Calculated properties

formula	space group	system	theory	remark	result	experiment
GeSb₂S₂Te₂	I-4m2	-	PET-MAD-S 1.6 (machine-learned potential)	-	enthalpy of formation 0.00 eV per atom	-
SnMnAg₂S₄	I-42m	-	GGA-PBE	doubtful	density of electronic states g(E) within roughly 0.2 eV on either side of the Fermi level 0.074 states/eV per atom; near-E_F spin polarization 19.85 %	-
B₄N₃P	Pmm2	-	GFN1-xTB (tight binding)	-	softest optical mode frequency at q = 0 (negative if unstable) -319.4 cm⁻¹	-
ZrTaCu2	P4mm	at 6 GPa	GGA-PBE	-	density of electronic states g(E) within roughly 0.4 eV on either side of the Fermi level 0.850 states/eV per atom	-
Sc6Se2Te7	C2/m	-	r2SCAN+rVV10	-	hole conductivity effective mass (directional harmonic mean) 0.313 mₑ	-
Al₂CoRh	C2/m	-	r2SCAN meta-GGA	not the ground state	density of electronic states g(E) within roughly 0.2 eV on either side of the Fermi level 0.533 states/eV per atom; mean Fermi velocity ⟨v_F⟩ 4.404 10⁵ m/s; near-E_F spin polarization -32.77 %; highest spin moment of any atom 1.323 μ_B	-
Mg	Im-3m	-	r2SCAN meta-GGA	-	mean atomic volume 22.4 Å³/atom	Mg (P63/mmc): volume = 23.24 Å³/atom (diffraction)
Hf2GeSiTe2	P-4m2	+3% biaxial strain in the (001) plane	GGA-PBEsol	-	density of electronic states g(E) within roughly 0.2 eV on either side of the Fermi level 0.219 states/eV per atom; mean in-plane stress σ_∥ (positive = tensile) 1.009 GPa	-
Bi₂SeTe₂	-	2D sheet	GGA-PBE	without LO-TO splitting	highest phonon wavenumber at q = 0 (without LO–TO splitting) 151 cm⁻¹	-
WNb	Cmmm	+0.75% uniaxial strain parallel to [010]	PET-OMat-S (machine-learned potential)	-	strain energy E_s 0.430 meV/atom; σ_uniaxial (tensile > 0) 1.114 GPa	-
YAlO3	R32	-	MACE-MPA-0 (machine-learned potential)	without LO-TO splitting	highest phonon wavenumber at q = 0 (without LO–TO splitting) 710 cm⁻¹	-
wolframite-type ferrous tungstate	-	-1% uniaxial strain parallel to [001]	GGA-PBEsol	-	a-axis length 4.663 Å; lattice parameter b 5.676 Å; unit-cell edge length c 4.880 Å; density ρ 7.809 g/cm3; ⟨d_NN⟩ 1.894 Å; d_min(W–first shell) 1.824 Å	FeWO4 (P2/c): a = 4.725, b = 5.696, c = 4.95 Å (neutron powder diffraction, on the paper's own axes); unstrained FeWO4 (ferberite, P2/c): density = 7.549 g/cm³ (single crystal, calculated from unit cell)
Ti₂Na₂Sb₂O	I4/mmm	-1.2% (001) biaxial strain	MACE-MPA-0 (machine-learned potential)	-	mean atomic volume 20.2 Å³/atom	unstrained Ti2Na2Sb2O (I4/mmm): volume = 20.40 Å³/atom (diffraction)
CdSiSb₂	P3m1	-	DFT-LDA	-	mean atomic volume 29.6 Å³/atom	-
SnSi2O6	C222	-	rigid-ion Morse (force field)	-	mean atomic volume 16.8 Å³/atom	-
ZrSi₂N₄	Pm	-	GFN1-xTB (tight binding)	-	mean atomic volume 12.7 Å³/atom	-
antifluorite Mg2Ge	Fm-3m	at 1.5 GPa	GGA-PBE	doubtful: the gap is so narrow that the bands may be crossed or inverted	calculated min. direct gap 1.114 eV	Mg2Ge (fluorite, Fm-3m) at ambient pressure: smallest direct gap = 1.6 eV (Γ15 to Γ1 transition, from optical spectra)
Ag3SI	R3	-	PET-MAD-S 1.6 (machine-learned potential)	-	elastic tensor component C44 9.13 GPa; ν_VRH 0.387; longitudinal sound velocity v_l (polycrystalline) 2.841 km s⁻¹; shear sound speed (polycrystalline) 1.219 km s⁻¹; elastic-constant Debye temperature T_D 142.2 K	-
SnSSe	-	2D sheet, under an in-plane biaxial strain of +1%	HSE06@PBE	-	calculated band gap 1.58 eV	-
ZrLa₂SrO₆	P2₁/c	-	GGA-PBEsol	-	density ρ 5.897 g/cm3; ⟨d_NN⟩ 2.188 Å; a-axis length 9.187 Å; lattice parameter b 5.675 Å; unit-cell edge length c 5.971 Å; ∠(a, c) of the conventional cell 90.94 degrees	-
MoSSe	-	2D sheet, uniaxial strain of +1.2% parallel to the shortest primitive vector	GGA-PBE	doubtful	ionisation energy 5.25 eV	-
Al₃YSc₂N₆	C2/m	-	PET-OMat-S (machine-learned potential)	without LO-TO splitting	highest phonon wavenumber at q = 0 (without LO–TO splitting) 671 cm⁻¹	-
ordered Sc₀.₇₅Ga₀.₂₅N	R-3m	+2.25% uniaxial strain parallel to [11-20]	GGA-PBEsol	-	unit-cell edge length c 60.33 Å; density ρ 4.974 g/cm3; ⟨d_NN⟩ 2.167 Å; d_min(Sc–first shell) 2.193 Å; maximum distance from Sc to its first-shell neighbors 2.252 Å; avg. transverse strain ε_T -0.501 %	-
Ge₃Si₁₁	R3m	under uniaxial strain of +1% in the [0001] direction, other dimensions fixed	GGA-PBEsol	-	calculated band gap 0.20 eV	-